MACE-MPA-0 (machine-learned potential) run on RbKS5 (Cm, no. 8) finished: V/N = 33 Å³/atom
SevenNet-0+D3(BJ) (machine-learned potential) run on zircon-type LuVO4 (I41/amd) finished: V/N = 13 Å³/atom; vs observed: volume 12.80 Å³/atom (298 K, diffraction)